Computed values

formula & space group & case & functional & remark & result & measured \\
\hline
LaYV2O8 & I-4 & -3% biaxial strain in the (100) plane, other dimensions held & SevenNet-0 (machine-learned potential) & - & energy relative to the unstrained structure 21.58 meV/atom; half-trace of the in-plane stress tensor (compression negative) -9.486 GPa & - \\
TiRuAl2 & F-43m, cubic & ε_biax = +2.4% in the (001) plane & PBEsol & without LO-TO splitting & ω_max(Γ) 372 1/cm & - \\
Sr2TaNO3 & Cmcm, orthorhombic & - & r2SCAN & - & formation enthalpy -2.80 eV atom⁻¹ & - \\
Sc2HfPt2 & P-3m1 & - & HSE06 & - & atomic volume 20.5 Å3/atom & - \\
ordered RbAuSe0.5Te0.25S0.25 & Imm2, orthorhombic & - & HISS & - & calculated band gap Eg 2.92 eV & - \\
MgCd3Te4 & P3m1 & +2% uniaxial strain along [1-100], other dimensions held & MACE-MPA-0 (machine-learned potential) & - & energy relative to the unstrained structure 2.252 meV/atom; stress along the uniaxial loading direction (positive for tension) 0.995 GPa & - \\
KCoO2 & P4/nmm, tetragonal & - & r²SCAN+rVV10 & not the ground state & atomic volume 14.1 Å3/atom & volume 14.36 Å³/atom (diffraction) \\
RbLi2As & Fm-3m, cubic & - & TASK & - & calculated smallest valence-to-conduction band gap at the same k-point 3.184 eV & - \\